Simulation summary

Formula, Symmetry, Case, Functional, Remark, Result, experiment
HfPdNiCu, "Pmmm, No. 47", -, hybrid DFT (HSE06), -, theoretical band-gap energy 0.00 eV, -
ScAgTe2, "P-3m1, No. 164", -, DFT-PBEsol, -, E_form -0.78 eV per atom, -
tetrarooseveltite (bismuth orthoarsenate), -, "-1.5% biaxial strain in the (110) plane, other dimensions held", DFT (LDA), -, E_strain 5.975 meV per atom; direction-averaged in-plane stress σ_ip (positive for tension) -5.319 GPa, -
NiCuAg3, "Cm, No. 8", -, PET-OMat-S (machine-learned potential), -, isotropic aggregate V_S 1.382 km/s; Debye temperature derived from elastic moduli 188.7 K, -
HfMoCu, P4/nmm, -, TM, doubtful: the cell isn't fully relaxed, density of electronic states g(E) within roughly 0.2 eV on either side of the Fermi level 0.445 states/eV per atom, -
BaAl2Se2Te2, "Cccm, No. 66", +1% uniaxial strain along [100], DFT (r2SCAN), -, a-axis length 6.585 angstrom; lattice parameter b 11.86 angstrom; c-axis length 11.90 angstrom; mass density 4.321 g/cm3; ⟨d_NN⟩ 2.628 angstrom; smallest first-neighbour distance of barium 3.531 angstrom, -
MgZrPtAg, "F-43m, No. 216", -, DFT (r2SCAN), -, density of electronic states g(E) within roughly 0.2 eV on either side of the Fermi level 0.642 states/eV per atom; ⟨v_F⟩ 4.512 10⁵ m/s; isotropic shear modulus μ (Hill approximation) 37.24 GPa; isotropic Young's modulus in the Voigt–Reuss–Hill (VRH) scheme 102.1 GPa; stiffness matrix element C11 164.4 GPa; stiffness matrix element C12 115.1 GPa, -
BaRh2P2, "I4/mmm, No. 139", -, HISS, without LO-TO splitting, highest optical phonon frequency at Γ 427 cm-1, -
Rh4NiAu, "P4/mmm, No. 123", -, DFT (r2SCAN), -, atomic volume 13.9 Å³ per atom, -
SrTaNO2, "P4mm, No. 99", -, DFT-PBEsol, -, Debye temperature derived from elastic moduli 471.9 K, -
CaLu2Au3, "P4/mmm, No. 123", -, hybrid DFT (HSE06), -, density of electronic states g(E) within roughly 0.2 eV on either side of the Fermi level 0.487 states/eV per atom, -
AgAlSiSe4, "I-4, No. 82", -1% uniaxial strain along [001], DFT (r2SCAN), -, "E_strain 0.202 meV per atom; σ (uniaxial, tension positive) -0.258 GPa", -
Zr2MoTiSi4, "Pm, No. 6", -, DFT (r2SCAN), -, density of electronic states g(E) within roughly 0.2 eV on either side of the Fermi level 0.495 states/eV per atom, -
B1 baria, -, -, HSEsol, -, theoretical band-gap energy 3.23 eV, band gap = 3.9 eV
chalcopyrite silver thioaluminate, -, -, PET-OMAD-S (machine-learned potential), -, atomic volume 20.7 Å³ per atom, volume = 20.80 Å³/atom (diffraction)
NaLuP2O6, R3, -, hybrid DFT (HSE06), -, theoretical E_g^dir 2.825 eV, -
In7N3Sb4, "R3, No. 146", -, rSCAN, -, density of electronic states g(E) within roughly 0.4 eV on either side of the Fermi level 0.210 states/eV per atom, -
ordered Cd0.75Zn0.25Pt, "I4/mmm, No. 139", -, PET-OMAD-S (machine-learned potential), -, lowest q = 0 optical phonon frequency ν_opt (minus sign if imaginary) 68.60 cm-1, -
Y2Sc2AlN5, "R3m, No. 160", +2% uniaxial strain along [1-100], CAM-B3LYP+SOC, -, "theoretical E_g^dir 4.945 eV; E_strain 3.818 meV per atom; σ (uniaxial, tension positive) 4.935 GPa", -
ScSi (scandium monosilicide), "Pnma, No. 62", -, r²SCAN+rVV10, -, density of electronic states g(E) within roughly 0.2 eV on either side of the Fermi level 0.455 states/eV per atom, -
ordered Mg0.5Zn0.5O, "Pmn21, No. 31", -, PET-OMat-S+D3(BJ) (machine-learned potential), -, atomic volume 12.5 Å³ per atom, -
In2AlGaN3As, "Cm, No. 8", -, PET-OMat-S (machine-learned potential), doubtful: the cell and its end members may not have kept one structure, mixing enthalpy with respect to Cm In2Ga2N3As and Cm In2Al2N3As 2.275 meV per atom, -
Ag5In, "R32, No. 155", -, DFT-PBEsol, -, density of electronic states g(E) within roughly 0.2 eV on either side of the Fermi level 0.290 states/eV per atom; isotropic shear modulus μ (Hill approximation) 27.83 GPa; isotropic Young's modulus in the Voigt–Reuss–Hill (VRH) scheme 77.01 GPa; stiffness matrix element C11 150.1 GPa; stiffness matrix element C12 105.9 GPa; stiffness matrix element C13 73.48 GPa, -
Sc2SbAsO6, R3m, "+1.6% biaxial strain in the (10-10) plane, other dimensions held", DFT (r2SCAN), -, E_strain 4.412 meV per atom; direction-averaged in-plane stress σ_ip (positive for tension) 2.913 GPa, -